Simulation summary

| compound | symmetry | case | lab value | functional | result |
|---|---|---|---|---|---|
| orthorhombic V₃B₄ | Immm | on the lattice of Ti3B4 | - | r2SCAN+rVV10+SOC | density of states within about 0.2 eV of the Fermi energy 0.485 states/eV per atom |
| MoNi2Al | P4/mmm | - | - | SCAN+rVV10 | density of states within about 0.2 eV of the Fermi energy 0.760 states/eV per atom; mean Fermi speed 3.839 10⁵ m/s |
| Y2Pt6B | Fm-3m | on the lattice of Y2Ni6B | - | optB86b-vdW | density of states within about 0.2 eV of the Fermi energy 0.643 states/eV per atom |
| In2SiS | R-3m | - | - | DFT-PBEsol | density of states within about 0.2 eV of the Fermi energy 0.405 states/eV per atom; mean Fermi speed 8.221 10⁵ m/s |
| orthorhombic Ti₃Ru₄Ta | Pmmm | - | - | DFT (LDA) | density of states within about 0.2 eV of the Fermi energy 0.484 states/eV per atom |
| rhombohedral Ge₂Pb₇C | R3m | - | - | DFT-HSE06 | density of states within about 0.2 eV of the Fermi energy 0.206 states/eV per atom |
| rhombohedral TaNbCo₃Cu | R3m | - | - | HSE12s | density of states within about 0.2 eV of the Fermi energy 0.444 states/eV per atom |
| L12 Mn₃Ge | - | - | ordered moment 0.87 μB (powder, for Mn, saturation magnetisation per Mn) | DFT-r2SCAN | density of states within about 0.2 eV of the Fermi energy 0.610 states/eV per atom; mean Fermi speed 2.890 10⁵ m/s; spin polarisation of the electronic states near the Fermi level -42.61 %; maximum spin magnetic moment on a single atom 3.244 μB |
| orthorhombic TiAg | Pmma | - | - | DFT (LDA) | density of states within about 0.2 eV of the Fermi energy 1.359 states/eV per atom; mean Fermi speed 2.412 10⁵ m/s; spin polarisation of the electronic states near the Fermi level -7.99 %; maximum spin magnetic moment on a single atom 0.375 μB |
| orthorhombic WMoSi | Pmmn | - | - | DFT-r2SCAN | density of states within about 0.2 eV of the Fermi energy 0.426 states/eV per atom; Drude plasma energy ħω_p averaged over directions 4.058 eV; bulk resistivity × MFP, directional mean 15.71 10⁻¹⁶ Ω m² |
| anti-ThCr2Si2-type Gd₂BiO₂ | - | -1% biaxial strain in the (001) plane | - | DFT-PBEsol | density of states within about 0.2 eV of the Fermi energy 0.137 states/eV per atom; spin polarisation of the electronic states near the Fermi level -11.32 %; maximum spin magnetic moment on a single atom 6.827 μB; strain energy 2.223 meV per atom; average of the two in-plane principal stresses (tension taken as positive) -1.786 GPa |
| orthorhombic TiTaW₆ | Amm2 | - | - | DFT-HSE06 | density of states within about 0.2 eV of the Fermi energy 0.513 states/eV per atom |